Computed values

RhCo2Ni (space group Pmm2); PBE; E_form 0.03 eV atom⁻¹
PNbO4 (space group Cmcm); r2SCAN+D3(BJ)-ATM; E_form -2.42 eV atom⁻¹
trigonal Ba3Hf2SnO9 (space group #164); PBEsol; E_form -3.11 eV atom⁻¹
monoclinic ordered NbAs0.5P0.5 (space group #8); LDA; E_form -0.92 eV atom⁻¹
hexagonal ordered GaTe0.5Se0.5 (space group #187); r2SCAN+D3(BJ); E_form -0.52 eV atom⁻¹
orthorhombic ScY2Zn8In (space group #25); PBE; E_form -0.31 eV atom⁻¹
iron(II) chloride, 2D sheet; WC (remark: doubtful: it includes the strain energy of another functional's geometry); E_form -0.75 eV atom⁻¹
cubic Zn2CdPb (space group #216); r2SCAN; E_form 0.29 eV atom⁻¹
cubic ordered AlP0.5As0.5 (space group #216); TPSS (remark: doubtful: it includes the strain energy of another functional's geometry); E_form -0.56 eV atom⁻¹
hexagonal MgGa2C2 (space group #187); PET-OMat-S (machine-learned potential); E_form 0.78 eV atom⁻¹
hexagonal WReTe4 (space group #187); r2SCAN (remark: doubtful: it includes the strain energy of another functional's geometry); E_form 0.03 eV atom⁻¹
ZrAu2 (space group I4/mmm); PET-OMat-S (machine-learned potential); E_form -0.62 eV atom⁻¹
monoclinic Zr5C2N3 (space group #12); PBEsol; E_form -1.60 eV atom⁻¹
MnCo2Ge (space group Fm-3m); PBE; E_form -0.26 eV atom⁻¹ [expt.: formation enthalpy = -126.4 kJ/mol (powder, 298 K, high-temperature direct synthesis calorimetry)]
trigonal ordered WSe1.5Te0.5 (space group #156), P3m1 ordered phase, 15% dissimilar pairs; PET-MAD-S 1.6 (machine-learned potential) (remark: doubtful: it includes the strain energy of another functional's geometry); E_form -0.45 eV atom⁻¹
trigonal Sn2Ge5C (space group #156); PET-OMat-S (machine-learned potential); E_form 0.46 eV atom⁻¹